* cubic CaTiO3 (Pm-3m, no. 221): HSE06 computed energy gap 3.4 eV; vs measured: CaTiO3 (perovskite, Pnma): band gap 3.5 eV (approximate)
* ErPdIn (11-21) surface (P-62m, no. 189): r2SCAN H adsorption energy (r2SCAN) -0.649 eV, DFT-r2SCAN CO adsorption energy -1.34 eV, E_ads(H) − E_ads(CO) (r²SCAN) 0.69 eV
* CaCo2Ge2 (116) surface (I4/mmm, no. 139): r2SCAN E_surf 1.3 J m-2
* Sr2ErBiO6 (001) surface (P21/c, no. 14): the study of adsorption in HSE06 (starting from r2SCAN's structures) HSE06 adsorption energy of H2O -1.36 eV, HSE06 adsorption energy of NH3 -1.05 eV, HSE06-calculated ΔΔE_ads(H2O − NH3) -0.31 eV
* CaNi (Cmcm, no. 63): r2SCAN formation enthalpy -0.1 eV/atom
* shcherbinaite (V2O5), (001) surface plane, on: anion: r2SCAN+U energy of adsorption E_ad of H bound to an anion -0.64 eV
* SrMgPt (Pnma): r2SCAN theoretical density 7.09 g/cc, energy above the convex hull of competing phases -34 meV per atom, crystal binding energy relative to isolated atoms 3.86 eV/atom, electronic DOS g(E_F) 0.31 per eV per atom
* L21 Co2NbGa (110) surface: r2SCAN DFT-r2SCAN H2O adsorption energy -1.03 eV, DFT-r2SCAN NH3 adsorption energy -1.28 eV, r2SCAN adsorption energy difference (H2O minus NH3) 0.248 eV
* Co3MnO8 (P63mc): HSE06 maximum local magnetic moment 2.64 Bohr magnetons, μ_0M 0.00 T
* calcium ferrite-type SrIn2O4: r2SCAN for the defects, against the other code's G0W0 band edges p-type pinning energy E_pin(p) − E_VBM(G₀W₀) 1.26 eV, n-type dopability limit E_C − E_F (E_C from one-shot GW) -0.50 eV
* La5Ge4 (010) surface (Pnma, no. 62): r2SCAN+rVV10 E_surf 1.1 J m-2
* AlTeI (P21/c): HSE06 formation enthalpy -0.7 eV/atom
* TlCuPS3 (P21/c, no. 14): r2SCAN theoretical density 4.82 g/cc, energy above the convex hull of competing phases -7 meV per atom, crystal binding energy relative to isolated atoms 3.47 eV/atom
* CsZnScS3 (Cmcm, no. 63): r2SCAN+rVV10 magnetic moment per atom 0.0 μ_B/atom
* SrRh4As12 (Im-3, no. 204): r2SCAN magnetic moment per atom 0.0 μ_B/atom
* Y4IrIn (F-43m, no. 216): r2SCAN theoretical density 6.87 g/cc, crystal binding energy relative to isolated atoms 4.99 eV/atom
* La3Rh2B2N3 (I4/mmm, no. 139): r2SCAN theoretical density 7.61 g/cc, energy above the convex hull of competing phases -5 meV per atom, crystal binding energy relative to isolated atoms 6.25 eV/atom, electronic DOS g(E_F) 0.20 per eV per atom
* V2B (I4/mcm): r2SCAN volume per atom 10 Å³ per atom
* BaBi2O4 (C2/m, no. 12), Fe_i defect: the study of a defect (r2SCAN+rVV10, against HSE06's band edges) ΔE_f of the defect at midgap under optimal growth conditions for its formation 1.77 eV, interstitial E_f at E_F = E_g/2 (elemental chemical potential) 0.61 eV
* YbNiSb (F-43m), (110) surface: r2SCAN+rVV10 E_surf 1.3 J m-2
* MgPt6Al8 (R-3): r2SCAN with the RPA's correction RPA-corrected average energy of a set of vacancies 1.84 eV
* Hf6PtBi2 (P-62m, no. 189): r2SCAN theoretical density 14.15 g/cc, energy above the convex hull of competing phases -22 meV per atom, crystal binding energy relative to isolated atoms 5.83 eV/atom, electronic DOS g(E_F) 0.50 per eV per atom
* BaRhAs2 (Cmcm), (001) surface: r2SCAN+rVV10 E_surf 0.8 J m-2
* Hf4O (221) surface (Cmce, no. 64): r2SCAN+rVV10 WF 3.9 eV
* antiperovskite La3PbC (310) surface: r2SCAN+rVV10 E_surf 1.1 J m-2
* zinc-blende MgTe: r2SCAN optical dielectric constant calculated with r2SCAN 4.97
* TlAsO3 (R-3, no. 148): r2SCAN magnetic moment per atom 0.0 μ_B/atom
* La27Pt17Ge (P1, no. 1): r2SCAN modulus of rigidity 12 GPa, Young's modulus 34 GPa
* Ag2SnSe2S (Cmc21, no. 36): r2SCAN+rVV10 bulk modulus 48 GPa
* Co2SbTe (10-11) surface (P-6m2, no. 187): r2SCAN+rVV10 E_surf 1.0 J m-2
* Li2Ti6O13 (C2/m, no. 12): HSE06 computed energy gap 4.7 eV; vs measured: band gap 3.52 eV (powder)
* C4N6 (Cmce): r2SCAN+rVV10 theoretical density 1.65 g/cc, energy above the convex hull of competing phases 712 meV per atom, crystal binding energy relative to isolated atoms 5.28 eV/atom